DFT results

When Rb₃AuPb₄ (Pmmn) is calculated with r²SCAN, the volume is 41.5 Å³ per atom.
We ran r2SCAN+rVV10 on In₂BiSb (I-42d) and found that its net moment is 0.00 μB per atom.
We ran r²SCAN on ZrTiC (C2/m) and found that its shear modulus is 68 GPa and its Young's modulus is 173 GPa.
We ran r2SCAN+rVV10 on Ag₂HgSiTeS₃ (110) (Cm) and found that its surface energy is 0.43 J/m².
We ran r²SCAN on Li₂HgGeSe₄ (I-42m) and found that its shear modulus is 15 GPa and its Young's modulus is 41 GPa.
When Ga₄SnO₇ (Pmn2₁) is calculated with r²SCAN, the volume is 14.6 Å³ per atom.
When SrAuP (P63/mmc) is calculated with r2SCAN+rVV10, the shear modulus is 44 GPa and the Young's modulus is 110 GPa.
When ScWO₄ (P2/c) is calculated with derived from the RPA on the spins' coupling (on r2SCAN+U's orbitals), the lead of the best antiparallel order over parallel spins by the RPA is 21 meV per magnetic atom.
We ran HSEsol on BiInTe2 (R-3m) (remark: without spin-orbit coupling) and found that its calculated band gap is 0.00 eV.
When SrTh3Bi4 (Cmmm) is calculated with r²SCAN, the net moment is 0.00 μB per atom.
When ordered Mg₀.₅Cd₀.₅Te (P-4m2) is calculated with r²SCAN, the volume is 34.5 Å³ per atom.
When Ba₃Ni₇B₂ (R-3m) is calculated with r²SCAN, the energy of formation is -0.03 eV per atom.
We ran r2SCAN+U on hexagonal FeInO3 (P63/mmc) and found that its volume is 11.8 Å³ per atom. In experiments on FeInO3 (P63/mmc), the volume is 11.67 Å³/atom (296 K, diffraction).
We ran r2SCAN+rVV10 on Li2AgF3 (P-3m1) and found that its density is 5.07 g/cm³, its energy above competing phases is 22 meV/atom and its cohesive energy is 4.01 eV/atom.
We ran r²SCAN on DyPd₁₅Sn₄ (113) (P4/mmm) and found that its work function is 4.48 eV.
We ran r²SCAN on NaYMnWO₆ (P2₁) and found that its density is 6.29 g/cm³, its energy above competing phases is -8 meV/atom and its cohesive energy is 6.05 eV/atom.
When La₂Ni₄Zn₅ (Fmmm) is calculated with r²SCAN, the shear modulus is 36 GPa and the Young's modulus is 97 GPa.
When MnFe₃Al₄ (I4/mmm) is calculated with r²SCAN, the shear modulus is 57 GPa and the Young's modulus is 148 GPa.
We ran HSE on Ga₂Si₂O₇ (P2₁/c) and found that its calculated least direct gap is 5.86 eV and its calculated band gap with spin-orbit coupling is 5.83 eV.
We ran r2SCAN+rVV10 on ordered ZrSe₁.₅S₁.₅ (Pm) and found that its density is 4.78 g/cm³, its energy above competing phases is 4 meV/atom and its cohesive energy is 5.02 eV/atom.
We ran r2SCAN+rVV10 on Tl₄SeI₂ (010) (Cmce) and found that its surface energy is 0.11 J/m².
We ran r²SCAN on V₃B₂ (P4/mbm) and found that its energy of formation is -0.80 eV per atom. In experiments on V3B2 (P4/mbm), the formation enthalpy is -303.76 kJ/mol (298 K).
When SrTe2 (I4/mcm) is calculated with r²SCAN, the energy of formation is -1.34 eV per atom.
We ran r²SCAN on MnN (F-43m) and found that its shear modulus is 38 GPa and its Young's modulus is 106 GPa.